First-principles data

formula	symmetry	method	cell volume per atom [Å³ per atom]	experimental value
C₄H₂N₂O₄	P2₁2₁2₁, orthorhombic	r2SCAN+rVV10	9	volume 9.84 Å³/atom (2 K, diffraction)
La2MgIr3Si4	P-4m2	r²SCAN	18	-
RhPd₂Pt₈	C2/m, monoclinic	r²SCAN	15	-
Ni₃FeS₄	P4̄3m, cubic	r²SCAN	17	-
Ag₃FeBr₂F₆	C2, monoclinic	r2SCAN+U	17	-
ScPtCuSn	F-43m	r²SCAN	17	-
C₂₀H₂₀N₂O₆	P1̄, triclinic	r2SCAN+rVV10	9	volume 9.17 Å³/atom (150 K, diffraction)
C₂₁H₁₅FO	C2, monoclinic	r2SCAN+rVV10	10	-
Ru₄ZnP₂	Pnma, orthorhombic	r²SCAN	13	-
Ru₂Ir	Cmcm, orthorhombic	r²SCAN	14	-
Ba₂AuZn₄Al₃	P4̄m2, tetragonal	r²SCAN	23	-
TiPd₄Au₃	I4/mmm, tetragonal	r²SCAN	16	-
Ir₈Zn	I4/mmm, tetragonal	r²SCAN	14	-
Zr₆PtSn₂	P6̄2m, hexagonal	r²SCAN	22	-
K4InI5	R-3m	r2SCAN+rVV10	43	-
Cu₂HfGa	P6₃/mmc, hexagonal	r²SCAN	15	-
Ta₄W₅	P3̄m1, trigonal	r²SCAN	17	-
BaHfH6	P2/c	r²SCAN	11	-
CuSnSb	F-43m	r²SCAN	23	-
La₂IrAgIn	P2₁/m, monoclinic	r²SCAN	26	-
Sr₄NiAu	C2/c, monoclinic	r²SCAN	35	-
ZrSCl₃	P2/c, monoclinic	r2SCAN+rVV10	26	-
Hf2ZrFeIr2Al3	Cm	r²SCAN	17	-
Tl2BeSnS4	I-4	r2SCAN+rVV10	24	-